platinum silicide (PtSi) (C2/m); GGA-PBEsol; D(E) averaged from about 0.2 eV below to about 0.2 eV above EF: 0.295 states/eV per atom; average Fermi velocity: 10.71 10⁵ m/s; isotropically averaged Drude plasma energy: 7.766 eV; ρ0λ averaged over transport directions: 9.323 10⁻¹⁶ Ω m²; vs lab value: PtSi (Pnma): plasma energy 3.69 eV (film, IR ellipsometry)
NiAs-type SnAu; OFR2; D(E) averaged from about 0.2 eV below to about 0.2 eV above EF: 0.327 states/eV per atom; average Fermi velocity: 11.53 10⁵ m/s
zinc germanide (Zn3Ge5) (R-3m); AM05 (remark: doubtful); D(E) averaged from about 0.2 eV below to about 0.2 eV above EF: 0.341 states/eV per atom
palladium tin selenide (Pd5SnSe2) (I4/mmm), biaxial ε∥ = -3%, (001) plane; optB88-vdW; D(E) averaged from about 0.2 eV below to about 0.2 eV above EF: 0.344 states/eV per atom
TiRu2Ge (Fm-3m); vdW-DF-C09; D(E) averaged from about 0.2 eV below to about 0.2 eV above EF: 0.054 states/eV per atom
Ca2PtAuP2 (P-6m2), +1.5% biaxial strain in the (001) plane; HISS+SOC; D(E) averaged from about 0.2 eV below to about 0.2 eV above EF: 0.154 states/eV per atom; elastic strain energy: 3.959 meV/atom; average in-plane stress (tensile positive): 2.116 GPa
Ni-Al compound NiAl5 (C2/m); optB86b-vdW; D(E) averaged from about 0.2 eV below to about 0.2 eV above EF: 0.390 states/eV per atom
copper sulfide (Cu3S2) (R32), constrained to the Pd3S2 lattice; r2SCAN-L; D(E) averaged from about 0.2 eV below to about 0.2 eV above EF: 1.102 states/eV per atom
Ta-Pt-Al compound TaPtAl (Imma); GGA-PBEsol; D(E) averaged from about 0.2 eV below to about 0.2 eV above EF: 0.556 states/eV per atom; G_Hill: 129.6 GPa; E_VRH: 326.7 GPa; isotropic Poisson ratio (VRH): 0.261; longitudinal sound speed in the polycrystalline material: 5.251 km s⁻¹; isotropic aggregate VS: 2.987 km s⁻¹
Au-Cu-Sn compound Au4CuSn3 (Pmm2); HSE; D(E) averaged from about 0.2 eV below to about 0.2 eV above EF: 0.332 states/eV per atom
Pd-Au-Ni-Sn compound PdAuNiSn (P3m1); WC; D(E) averaged from about 0.2 eV below to about 0.2 eV above EF: 0.497 states/eV per atom; average Fermi velocity: 4.684 10⁵ m/s
Mg4LaY (F-43m), -1.5% biaxial strain in the (110) plane; HSE; D(E) averaged from about 0.2 eV below to about 0.2 eV above EF: 0.753 states/eV per atom; elastic strain energy: 3.247 meV/atom; average in-plane stress (tensile positive): -1.281 GPa
Ti-Au compound TiAu5 (Cmmm), pressure: 15 GPa; HSEsol; D(E) averaged from about 0.2 eV below to about 0.2 eV above EF: 0.344 states/eV per atom; spin polarization near the Fermi level: 8.44 %; largest on-site spin moment: 0.826 Bohr magnetons
lithium boride (LiB) (P63/mmc); r2SCAN+SOC; D(E) averaged from about 0.2 eV below to about 0.2 eV above EF: 0.146 states/eV per atom
hafnium ruthenium nitride (Hf2RuN3) (Immm); r²SCAN; D(E) averaged from about 0.2 eV below to about 0.2 eV above EF: 0.225 states/eV per atom
Ti2Rh4SiGe (Cmmm), +1.5% biaxial strain in the (001) plane, other dimensions held; r²SCAN; D(E) averaged from about 0.2 eV below to about 0.2 eV above EF: 0.361 states/eV per atom; elastic strain energy: 10.44 meV/atom; average in-plane stress (tensile positive): 7.761 GPa
TaRhNiCu (I-4m2); optB88-vdW; D(E) averaged from about 0.2 eV below to about 0.2 eV above EF: 0.470 states/eV per atom; average Fermi velocity: 4.567 10⁵ m/s
platinum indium germanide (Pt6InGe) (I-42m); DFT-LDA; D(E) averaged from about 0.2 eV below to about 0.2 eV above EF: 0.512 states/eV per atom
TaTi2Mo5 (I4/mmm); HISS; D(E) averaged from about 0.2 eV below to about 0.2 eV above EF: 0.771 states/eV per atom
Mo-Ir-Ni compound Mo2IrNi (Pmmm); GGA-PBEsol; D(E) averaged from about 0.2 eV below to about 0.2 eV above EF: 0.755 states/eV per atom; average Fermi velocity: 3.767 10⁵ m/s; G_Hill: 141.9 GPa; E_VRH: 367.4 GPa; isotropically averaged Drude plasma energy: 5.623 eV; ρ0λ averaged over transport directions: 8.536 10⁻¹⁶ Ω m²
gold indium antimonide (Au3InSb2) (I4/mmm), strained +3.6% in shear between [100] and [001]; r2SCAN+D4; D(E) averaged from about 0.2 eV below to about 0.2 eV above EF: 0.392 states/eV per atom
La2ZnSi (Fm-3m), on the lattice of La2AgSi; r2SCAN+D3(BJ); D(E) averaged from about 0.2 eV below to about 0.2 eV above EF: 0.596 states/eV per atom; average Fermi velocity: 4.179 10⁵ m/s
zirconium titanium vanadium oxide (Zr2Ti3VO2) (Imm2); r2SCAN+D3(BJ)+SOC; D(E) averaged from about 0.2 eV below to about 0.2 eV above EF: 0.584 states/eV per atom
MoHf3C2Si2 (P3m1); LDA (VWN); D(E) averaged from about 0.2 eV below to about 0.2 eV above EF: 0.338 states/eV per atom